1. Cs2In2As2S, film, in (110) orientation,, roughly 12 angstroms thick, using the ordered phase's crystallographic axes: DFT-PBEsol EA 2.4 eV
2. Mg3Zn2Sn (P4/mmm), (110) surface, 4.7 Å film: BEEF-vdW (remark: doubtful) E_vac − EF 3.9 eV
3. L10 FePt: DFT-r2SCAN DOS within ~0.4 eV of EF 0.617 states/eV per atom, spin polarization around the Fermi energy -54.79 %, largest single-site spin moment (m_max) 3.234 Bohr magnetons; vs measured: ordered moment = 2.8 μB (for Fe, by neutron diffraction, on a bulk sample)
4. BeCd4SSe4 (R3m, No. 160): DFT-HSE06 calculated lowest direct band-gap energy E_dir 1.761 eV
5. rhombohedral graphite (C), substitutional Li atom, 1 of 50 replaced: rVV10 (remark: doubtful: the moment doesn't fit the electron count, so bands are partly filled on this k-mesh) calculated widest DOS gap near the Fermi level EF 0.334 eV, calculated HOMO-LUMO energy gap ΔEHL 0.000 eV; vs measured: undoped C (diamond, Fd-3m): band gap = 5.4 eV (298 K)
6. Sr5Pb3F (strontium lead fluoride) (Fmmm, No. 69), substitutional In impurity at the Pb site (9-fold site), 1 of 12 replaced: DFT-PBEsol ΔE_sub 0.5 eV
7. SrAu2Zn2 intermetallic (I4/mmm, No. 139), (1 0 0) surface, 6.3 Å slab: DFT-HSE06 calculated Eg 0.0 eV
8. 1T-PtS2, substitutional Fe impurity at the Pt site, 1 of 9 replaced: r2SCAN+rVV10 a 3.542 angstrom, unit-cell edge length c 4.961 angstrom, mean dopant–neighbour distance over the 6 closest atoms 2.307 angstrom, atomic volume change ΔΩ/Ω0 -3.693 %
9. Sn3Pt2S10 (tin platinum sulfide) (C2/m, No. 12): r2SCAN+rVV10 calculated lowest direct band-gap energy E_dir 1.789 eV
10. Sc2HfIn3 intermetallic (P4/mmm, No. 123), (1 0 1) surface, 9.2 Å slab: HSE12s E_vac − EF 3.7 eV
11. Nb2BGe (P63/mmc, No. 194), substitutional Zn impurity at the Ge site, 1 of 8 replaced: DFT-r2SCAN a 3.251 angstrom, unit-cell edge length c 13.02 angstrom, mean dopant–neighbour distance over the 6 closest atoms 2.765 angstrom, atomic volume change ΔΩ/Ω0 0.083 %
12. Sc3ZrO6 (scandium zirconium oxide) (P21/m, No. 11): MACE-MPA-0 (machine-learned potential) bulk modulus K 178 GPa
13. Ba2V5O9 (barium vanadium oxide) (P4/mmm, No. 123), substitutional S impurity at the O site (site 4 of 4), 1 of 18 replaced: DFT-r2SCAN DOS within ~0.4 eV of EF 0.380 states/eV per atom
14. Pd3Au2Al intermetallic (Cmmm, No. 65), (0 1 0) surface, 12.4 Å slab: r2SCAN+SOC E_vac − EF 4.9 eV
15. LaIr4B4 (lanthanum iridium boride) (P42/n, No. 86), (0 0 1) surface, 5.9 Å slab: DFT-PBEsol DOS within ~0.2 eV of EF 0.464 states/eV per atom
16. orthorhombic YFeO3 (0 0 1) surface (Pnma, No. 62), 7.7 Å slab: DFT-PBEsol total magnetic moment per atom 0.7 μ_B/atom
17. Be2CuGaSe4 (I-42m): DFT-r2SCAN bulk modulus K 76 GPa
18. K3Cl2I (P-3m1, No. 164): DFT-r2SCAN conduction-band effective mass 0.42 m_0
19. YTi6Sn4 intermetallic (R-3m, No. 166): DFT (LDA) DOS within ~0.4 eV of EF 1.259 states/eV per atom
20. RhAsP (1 0 0) surface (P21/c, No. 14), 10.9 Å slab: DFT-r2SCAN surface formation energy 1.1 J m⁻²
21. ordered Mg0.2Cd0.2Zn0.6Te (0 1 0) surface (Cm, No. 8), 8.8 Å slab: DFT-HSE06 average nearest-neighbor distance 2.649 angstrom, distance between the top and bottom atomic planes of the slab 7.296 angstrom, min. internuclear distance 2.599 angstrom
22. Cd2Zn3Se5 (R3m): SOGGA calculated lowest direct band-gap energy E_dir 0.624 eV
23. Ti16Cu2Ag9 intermetallic (C2/m, No. 12), two dopants in close proximity: DFT-r2SCAN DOS within ~0.4 eV of EF 0.773 states/eV per atom, pair binding energy (negative = bound) 0.009 eV
24. BaCrNiAs2 (barium chromium nickel arsenide) (I-4m2, No. 119), neutral Cr on the As site, 25-atom supercell, referenced to the pure elements: DFT-PBEsol (remark: doubtful) formation energy 3.8 eV